ordered GaP0.4As0.6(100) (space group Imm2, #44) (t_film = 5.9 Å) was studied in HSE06@PBE, where its E_vac − E_VBM equals 5.52 eV.
Within rev-vdW-DF2, an ultrathin sheet of 3R-MoS2 (space group R3m, #160) (N = 2 layers) (remark: doubtful) is found to have an E_vac − E_VBM of 5.71 eV. Experiment gives MoS2 (2H monolayer, P63/mmc) an ionisation energy of 6.02 eV (monolayer, UPS).
Within PBE, an ultrathin sheet of skippenite (Bi2Se2Te) (space group R-3m, #166) (N = 3 layers) is found to have an E_vac − E_VBM of 5.46 eV.
Within HSE06@PBE, an ultrathin sheet of GeAsSe is found to have an E_vac − E_VBM of 6.19 eV.
cubic Ag2O(111) (space group Pn-3m, #224) (t_film = 5.4 Å) was studied in LDA, where its E_vac − E_VBM equals 5.74 eV.
Within SCAN, a (010)-oriented film of Cd2SnO4 (approx. thickness 10 Å, Ge instead of the outermost Cd) is found to have an E_vac − E_VBM of 6.32 eV.
Within SCAN, an ultrathin sheet of Hf2ZrS6 (space group C2/m, #12) (1L) is found to have an E_vac − E_VBM of 6.69 eV.
An ultrathin sheet of Zr2TiSe6 was studied in PBE, where its E_vac − E_VBM equals 5.43 eV.
Within HSE06@PBE, the (11-20) surface of LaYO3 (space group P3m1) (5.7 Å film) is found to have an E_vac − E_VBM of 5.02 eV.
An ultrathin sheet of GaS (space group P63mc, #186) (1L) was studied in HSE06@PBE, where its E_vac − E_VBM equals 6.81 eV. Measurements on GaS (P63/mmc) find an ionisation energy of 6.5 eV (ultraviolet photoemission in ultrahigh vacuum).
Within HSE06, chalcopyrite-type CuInTe2(110) (t_film = 4.3 Å) is found to have an E_vac − E_VBM of 5.25 eV.
Within PBEsol, a (11-20)-oriented film of ordered Cd0.5Hg0.5S (approx. thickness 8 Å, Se instead of the outermost S) is found to have an E_vac − E_VBM of 5.74 eV.
Sc2O3(0001) (space group R-3c, #167) (t_film = 7.2 Å) was studied in PBEsol, where its E_vac − E_VBM equals 8.28 eV.
Within HSE06@PBE, ordered MgSn0.5Si0.5N2(100) (space group I-4, #82) (t_film = 4.7 Å) is found to have an E_vac − E_VBM of 5.21 eV.
Within vdW-DF2, ordered Hg0.25Cd0.5Zn0.25O(11-20) (space group P3m1, #156) (t_film = 3.5 Å) is found to have an E_vac − E_VBM of 5.48 eV.
An ultrathin sheet of SnHfO3 (space group R-3, #148) (1L) was studied in HSE06@PBE, where its E_vac − E_VBM equals 6.21 eV.
A neutral vacancy on the selenium sublattice in a sheet of GaSe (36 atoms/cell) was studied in PBEsol, where its E_vac − E_VBM equals 5.53 eV.
Within HSE06@PBE, Al2CO(11-20) (space group P-6m2, #187) (t_film = 5.1 Å) is found to have an E_vac − E_VBM of 5.38 eV.
The (11-20) surface of PbSiGe2 (space group R3m) (4.2 Å film) was studied in PBE, where its E_vac − E_VBM equals 4.70 eV.
Within PBE, ZrO2(100) (space group Pca21, #29) (t_film = 8.0 Å) is found to have an E_vac − E_VBM of 7.12 eV.
Within PBE0+D3(BJ)-ATM, rutile TiO2(110) (t_film = 13.0 Å) is found to have an E_vac − E_VBM of 8.87 eV. Experiment gives it an ionisation energy of 8 eV ((110) face).
Within HSE06@PBE, an ultrathin sheet of Bi2Te3 (space group R-3m, #166) (1L) is found to have an E_vac − E_VBM of 5.61 eV. In the lab, Bi2Te3 (R-3m) shows an ionisation energy of 5.3 eV (photoemission threshold).
Within HSEsol, CdHgZnTe3(11-20) (space group P3m1, #156) (t_film = 4.5 Å) is found to have an E_vac − E_VBM of 5.75 eV.
Within LDA, B2NP(11-20) (space group P3m1, #156) (t_film = 8.6 Å) is found to have an E_vac − E_VBM of 4.94 eV.
Within PBE, the (001) surface of beta-TaNO (space group P21/c) (10.3 Å film) is found to have an E_vac − E_VBM of 6.93 eV.
ordered Hf0.75Ti0.25O2(010) (space group Immm, #71) (t_film = 10.0 Å) was studied in LDA, where its E_vac − E_VBM equals 7.50 eV.
Within r²SCAN, an ultrathin sheet of HfSSe (space group P3m1, #156) (N = 4 layers) (remark: doubtful) is found to have an E_vac − E_VBM of 6.05 eV.
Within r²SCAN, ordered In0.5Ga0.5As0.5Sb0.5(11-20) (space group R3m, #160) (t_film = 8.8 Å) is found to have an E_vac − E_VBM of 4.95 eV.
Within PBEsol, an ultrathin sheet of NbSeSI2 is found to have an E_vac − E_VBM of 5.16 eV.
Within PBE+D3, an ultrathin sheet of AlGa5Se3S3 (remark: doubtful) is found to have an E_vac − E_VBM of 5.54 eV.
The (001) surface of CdSnO3 (space group C2/m) (7.0 Å film) was studied in PBEsol, where its E_vac − E_VBM equals 7.71 eV.
vacancy-ordered double perovskite Cs2TeI6(111) (t_film = 6.7 Å) was studied in SCAN, where its E_vac − E_VBM equals 6.04 eV.